Computed values

Crystal; Space group; Case; Theory; Result; measured
Mn2Ni6H; Fm-3m; -; DFT-r2SCAN; "density 8.41 g/cc; energy above the lowest-energy combination of other phases -2 meV/atom; energy of cohesion 4.26 eV atom⁻¹; N(EF) 0.46 per eV per atom"; -
BaAgAs; P63/mmc; -; r2SCAN+rVV10; enthalpy of formation -0.95 eV atom⁻¹; -
Cs2Be2PtSe4; C2/m; -; DFT-r2SCAN; volume 25.8 Å³/atom; -
PtIF; Pc; -; r2SCAN+rVV10; volume 20.9 Å³/atom; -
Mg12ZrAl16; I-43m; -; DFT-PBEsol; net magnetic moment μ 0.00 μB/atom; -
Tl4InAs3; P1; no spin; r2SCAN+rVV10; "shear modulus G 8.8 GPa; E 24.2 GPa"; -
CsHg2I5; R3; -; r2SCAN+rVV10; enthalpy of formation -0.70 eV atom⁻¹; -
Li2Pt3S4; Immm; -; DFT-r2SCAN; "density 7.84 g/cc; energy above the lowest-energy combination of other phases 47 meV/atom; energy of cohesion 4.38 eV atom⁻¹"; -
Li3Al2H8(BH4); P21/c; -; DFT-r2SCAN; optical dielectric constant calculated with r2SCAN 2.89; -
Li7Pt2As3; P-3m1; -; DFT-r2SCAN; "shear modulus G 25 GPa; E 68 GPa"; -
Mn3CrO6; Ia-3; -; r2SCAN+U; "density 4.97 g/cc; energy above the lowest-energy combination of other phases -22 meV/atom"; -
SrRuSbF; P4/nmm; -; DFT-r2SCAN; volume 20.5 Å³/atom; -
ordered Cs0.5K0.5TlS2; I422; -; DFT-r2SCAN; enthalpy of formation -0.77 eV atom⁻¹; -
D03 NdMg3; -; -; DFT-PBE; volume 25.5 Å³/atom; volume 25.23 Å³/atom (diffraction)
AlB2-type LuB2; -; -; DFT-r2SCAN; "density 9.79 g/cc; energy above the lowest-energy combination of other phases -170 meV/atom; energy of cohesion 6.34 eV atom⁻¹; N(EF) 0.26 per eV per atom"; density 9.76 g/cm³ (AlB2 type, calculated from lattice constants)
palmierite-type Ba3Nb2O8; -; -; DFT-r2SCAN; "density 5.32 g/cc; energy of cohesion 6.37 eV atom⁻¹"; -